DFT results

## ScMg<sub>4</sub>Se<sub>5</sub> (I4/mmm)
r2SCAN results
lattice parameter a: 3.855 angstrom
cell parameter along the c axis: 27.61 angstrom
D<sub>calc</sub>: 4.348 g/cm³
⟨d<sub>NN</sub>⟩: 2.726 angstrom

## AgCNS (C2/c), uniaxial strain ε = +1.5% along [100]
GW (G₀W₀@r2SCAN) results
theoretical lowest direct band-gap energy E<sub>dir</sub>: 4.131 eV

## Co<sub>6</sub>Ge<sub>5</sub>Al (Cmmm)
r2SCAN results
D<sub>calc</sub>: 8.623 g/cm³
⟨d<sub>NN</sub>⟩: 2.475 angstrom
lattice parameter a: 4.045 angstrom
unit-cell parameter b: 12.29 angstrom
cell parameter along the c axis: 5.763 angstrom
average of the 8 shortest interatomic distances from the Ge site: 2.491 angstrom

## Y<sub>3</sub>As<sub>2</sub>Bi (P-3m1), P-3m1 configuration, 17% heteroatomic pairs
MS-PBEl results
remark: doubtful: it includes the strain energy of another functional's geometry
energy difference ΔE with respect to the P-3m1 arrangement having 33% dissimilar-atom pairs: -1.671 meV/atom

## silver thiophosphate (Ag<sub>3</sub>PS<sub>4</sub>) (I-42m), -3% (001) biaxial strain, out-of-plane dimension fixed
HSE06 results
theoretical lowest direct band-gap energy E<sub>dir</sub>: 2.693 eV
total energy per atom referenced to zero strain: 15.77 meV/atom
average of the two in-plane principal stresses (tension taken as positive): -4.023 GPa
experimental value: unstrained Ag3PS4 (Pmn21): band gap = 2.43 eV (powder, diffuse reflectance)

## Ga<sub>2</sub>Ca<sub>2</sub>O<sub>5</sub> (Ima2), +2% (001) biaxial strain, out-of-plane dimension fixed
r2SCAN results
m<sub>e</sub>*: 0.31 m_0

## Ga<sub>4</sub>SbSe<sub>3</sub> (I4/mmm)
r2SCAN results
incompressibility: 67 GPa

## Ga<sub>2</sub>Au<sub>2</sub>Co (P3m1)
r2SCAN results
remark: doubtful
incompressibility: 104 GPa